WSSe (P-3m1, trigonal), ultrathin sheet, 2-layer slab by DFT (r2SCAN) → calculated band gap 1.50 eV [measured: WSSe (P3m1): optical gap = 1.89 eV (film, 1 layer, 4 K, reflectance contrast and photoluminescence)]
TiMoN2, (10-10) slab, thickness ≈ 7 Å, As substituted for the outermost N by DFT (PBE) → calculated band gap 0.00 eV
CuPt-ordered In2PAs (R3m), (11-20) surface, 6.3 Å film by PBE+D3(BJ) → calculated band gap 0.51 eV
TiMo2Si6 (C222) by DFT (r2SCAN) → calculated band gap 0.00 eV
VMoAs2 (P-3m1, trigonal) by DFT-LDA → calculated band gap 0.00 eV
ordered Hf0.5Zr0.5O2 (I41/a, tetragonal), (110) surface, d_slab = 7.1 Å by HSE03 → calculated band gap 4.93 eV
zinc-blende gallium nitride (F-43m, cubic) by DFT (PBEsol) → calculated band gap 1.73 eV [measured: band gap = 3.3 eV (zincblende, 0 K, direct)]
ordered CdS0.5Se0.5 (Pmc21, orthorhombic) by HSE06@PBE → calculated band gap 1.74 eV